AlC₂N₃ (space group Ama2, No. 40) by rev-vdW-DF2 -> formation energy 0.22 eV/atom
HgCeN₂ (space group R3̄m, No. 166) by r2SCAN -> formation energy -0.70 eV/atom
Th₂N₂ClF (space group P4/nmm, No. 129) by r2SCAN -> formation energy -2.79 eV/atom
KSbO₂ (space group C2/c, No. 15) by r²SCAN+rVV10 -> formation energy -1.70 eV/atom
Sn₄AgAs₄P (space group R3̄m, No. 166) by r²SCAN+rVV10 -> formation energy -0.01 eV/atom
BiBaCs (space group Pnma, No. 62) by r²SCAN+rVV10 -> formation energy -0.93 eV/atom
TiLi₃NaO₄ (space group I4/m, No. 87) by r²SCAN+rVV10 -> formation energy -2.54 eV/atom
CuP₄S₃I (space group P1̄, No. 2) by r²SCAN+rVV10 -> formation energy -0.20 eV/atom
ZnIn2SnN4 (space group I-4) by r2SCAN -> formation energy -0.08 eV/atom
Nb3Bi2 (space group I4/mmm) by r2SCAN -> formation energy -0.07 eV/atom
PbS₂ (space group I4/mcm, No. 140) by r²SCAN+rVV10 -> formation energy -0.42 eV/atom
VInO₄ (space group I4₁/amd, No. 141) by PBEsol -> formation energy -2.03 eV/atom
Pd₃K₂O₄ (space group Fmmm, No. 69) by r2SCAN -> formation energy -0.88 eV/atom
NiHfSi (space group Pnma, No. 62) by r2SCAN -> formation energy -0.91 eV/atom
RbIO4 (space group I41/a) by r2SCAN -> formation energy -0.79 eV/atom
ScB3O6 (space group Ibam) by r²SCAN+rVV10 -> formation energy -2.90 eV/atom
Bi₂Se₃ (space group Imm2, No. 44) by rev-vdW-DF2 -> formation energy -0.30 eV/atom; vs experimental value: Bi2Se3 (R-3m): formation enthalpy -139.6 kJ/mol (powder, 298 K, EMF of concentration cells)
Li3AlW2O9 (space group P3c1) by r2SCAN -> formation energy -2.54 eV/atom
ordered Ba₀.₅Ca₀.₅Cl₄ (space group P2/m, No. 10) by r²SCAN+rVV10 -> formation energy -1.76 eV/atom
MgY₂Ge₂ (space group P4/mbm, No. 127) by r2SCAN -> formation energy -0.88 eV/atom
VCdAgO₄ (space group Cc, No. 9) by r2SCAN -> formation energy -1.73 eV/atom
Zn₂CaAs₂ (space group P3̄m1, No. 164) by HSE06 -> formation energy -0.78 eV/atom
CaCu5-type Cu₅La (space group P6/mmm, No. 191) by r2SCAN -> formation energy -0.14 eV/atom; vs experimental value: formation enthalpy -75.7 kJ/mol (298 K)
Ca3Sc4Al5 (space group P4/mmm) by r2SCAN -> formation energy -0.34 eV/atom